First-principles data

We ran PBEsol on barium tantalum tin oxide (Ba₂TaSnO₆) (P4/mmm) (+4.5% biaxial strain parallel to (001)) and found that its atomic volume is 15.0 A^3/atom.
When indium aluminum nitride (InAlN₂) (P3m1) is calculated with PBEsol, the atomic volume is 12.9 A^3/atom.
We ran PET-OMat-S (machine-learned potential) on Al₈C₄S₃O (R3m) (+0.5% biaxial strain parallel to (0001)) and found that its atomic volume is 15.2 A^3/atom.
We ran rev-vdW-DF2 on Sn3PtSe8 (P-3m1) (+1% biaxial strain in the (0001) plane) and found that its atomic volume is 24.8 A^3/atom.
We ran PET-MAD-S 1.6 (machine-learned potential) on RbPb2I5 (I4/mcm) (+2.25% biaxial strain in the (110) plane) and found that its atomic volume is 42.1 A^3/atom.
We ran PBE on ZrW2 (Fd-3m) (-2.4% biaxial strain in the (001) plane) and found that its atomic volume is 18.3 A^3/atom. As measured, unstrained ZrW2 (Fd-3m) has a volume of 18.36 Å³/atom (diffraction).
We ran PET-OMat-S (machine-learned potential) on SnGe₅Si₂ (R3m) and found that its atomic volume is 24.4 A^3/atom.
We ran PBE on willemite-II silicon nitride (I4̄3d) (+3% biaxial strain parallel to (001)) and found that its atomic volume is 10.0 A^3/atom. As measured, unstrained Si3N4 (P63/m) has a volume of 10.39 Å³/atom (150 K, diffraction).
When hafnium titanium aluminum nitride (HfTi₃AlN₃) (P6̄m2) (-2% [112̄0] uniaxial strain) is calculated with PET-OMat-S (machine-learned potential), the atomic volume is 11.9 A^3/atom.
We ran PBE on hafnium zirconium tantalum nitride (HfZr₂TaN₄) (P4mm) and found that its atomic volume is 11.7 A^3/atom.
When L10 TiGa (P4/mmm) (+1.2% biaxial strain parallel to (001)) is calculated with PET-MAD-S 1.6 (machine-learned potential), the atomic volume is 15.7 A^3/atom.
When InBN₂ (R3m) (P = 10 GPa) is calculated with PET-OMAD-S (machine-learned potential), the atomic volume is 9.9 A^3/atom.